Simulation summary

1. Nb2Cu4TlKS8 in Pm: r²SCAN V/N 23.5 Å³/atom
2. zinc-blende magnesium telluride: PET-OMAD-S (machine-learned potential) V/N 33.4 Å³/atom; vs expt.: MgTe (P63mc): volume 32.42 Å³/atom (diffraction)
3. Ga4CO4 in I-4, +0.5% strain applied along the [110] axis: GGA-PBEsol V/N 13.0 Å³/atom
4. Ni3SnGe2 in P6/mmm: r²SCAN V/N 14.8 Å³/atom
5. Sn3NiLa2 in Pmm2: r2SCAN+rVV10 V/N 26.7 Å³/atom
6. WTiHfC2 in R3m: HSEsol V/N 12.2 Å³/atom
7. Na3Ca3P2Sb in P-62m: r2SCAN+D3(BJ) V/N 24.1 Å³/atom
8. ZnMg3STe3 in R3m: r2SCAN+D4 V/N 29.2 Å³/atom
9. CrNb3C4 in Pm-3m: HSE V/N 10.7 Å³/atom
10. Pt5ZrAs in P4/mmm: PET-OMat-S (machine-learned potential) V/N 16.9 Å³/atom
11. Zn2LiCsP2 in P-3m1: GGA-PBEsol V/N 20.4 Å³/atom
12. PbCl4 (lead tetrachloride) in C2/c, at 4.5 gigapascals: rVV10 V/N 24.3 Å³/atom; vs expt.: PbCl4 (C2/c) at ambient pressure: volume 30.40 Å³/atom (150 K, diffraction)
13. BaTa2O6 in P-31m, +1.5% biaxial strain in the (11-20) plane: SevenNet-l3i5 (machine-learned potential) V/N 16.4 Å³/atom
14. Cs2Rb2BeAsP in R3m: WC V/N 38.4 Å³/atom
15. NaKS in P4/nmm: r²SCAN V/N 28.0 Å³/atom
16. In3N2As in I-4m2: r²SCAN V/N 19.2 Å³/atom
17. Al2FeMn in Fm-3m: r²SCAN V/N 13.2 Å³/atom
18. RhCuSe2 in R-3m: r²SCAN V/N 17.1 Å³/atom
19. chalcopyrite magnesium silicon phosphide, +1% strain applied along the [110] axis: AM05 V/N 21.1 Å³/atom; vs expt.: unstrained MgSiP2 (I-42d): volume 20.65 Å³/atom (diffraction)
20. Zr3HfO8 in Pmm2: MS0 V/N 20.9 Å³/atom
21. Y2MgF8 in C2/m, +1.5% strain applied along the [010] axis: r²SCAN V/N 13.0 Å³/atom
22. Be4SO3 in Amm2, ε_biax = +1% in the (001) plane: GGA-PBEsol V/N 9.0 Å³/atom
23. LiAlSe2 (lithium aluminum selenide) in I-42d: MS-B86bl V/N 24.0 Å³/atom
24. AlN (aluminum nitride) in P4_2/mnm: HSE V/N 10.8 Å³/atom; vs expt.: AlN (P63mc): volume 10.43 Å³/atom (diffraction)
25. Mo2WNb in Imm2: r2SCAN+SOC V/N 16.2 Å³/atom
26. Mn3Nb2V in P4/mmm: PET-OMat-S (machine-learned potential) V/N 13.7 Å³/atom
27. Ba4SeTe3 in Pmmm, ε_biax = -1.6% in the (001) plane: DFT-LDA V/N 38.3 Å³/atom
28. AlInPSb in P222_1: rev-vdW-DF2 V/N 27.6 Å³/atom
29. Au2RbCsF8 in Imm2: r2SCAN+D3(BJ)-ATM V/N 17.7 Å³/atom
30. GaInCu2Se4 in I-4: PET-OMat-S+D3(BJ) (machine-learned potential) V/N 23.0 Å³/atom
31. Re4S4Te3Se in R3m: MACE-MPA-0 (machine-learned potential) V/N 21.3 Å³/atom
32. InGeTe2 in R-3m, -1.5% biaxial strain in the (0001) plane: r²SCAN V/N 27.9 Å³/atom